{"compound": "tetraphosphorus pentasulfide (P4S5)", "space_group": "P21/m, #11", "system": "+1.5% strain along the [001] axis, no transverse cell relaxation", "method": "r2SCAN+D3(BJ)", "theoretical direct band gap [eV]": 2.614}
{"compound": "LaMn2Si2", "space_group": "I4/mmm, #139", "system": "+3% axial strain in the [110] direction", "method": "DFT (PBE)", "electronic density of states near the Fermi level (within about 0.2 eV) [states/eV per atom]": 0.616, "near-EF spin polarization [%]": -21.17, "maximum site-projected spin moment [μB]": 1.947, "E(ε) − E(0) [meV/atom]": 8.731, "uniaxial stress (tension positive) [GPa]": 5.438, "expt.": "unstrained LaMn2Si2 (I4/mmm): ordered moment 2.74 μB (for Mn, 4.2 K, neutron powder diffraction)"}
{"compound": "Li2FeNi3O8", "space_group": "R-3m", "method": "DFT-LDA", "formation enthalpy [eV/atom]": -1.57}
{"compound": "molybdenum diselenide (MoSe2)", "system": "ultrathin sheet", "method": "PBE0@PBE", "theoretical direct band gap [eV]": 2.798}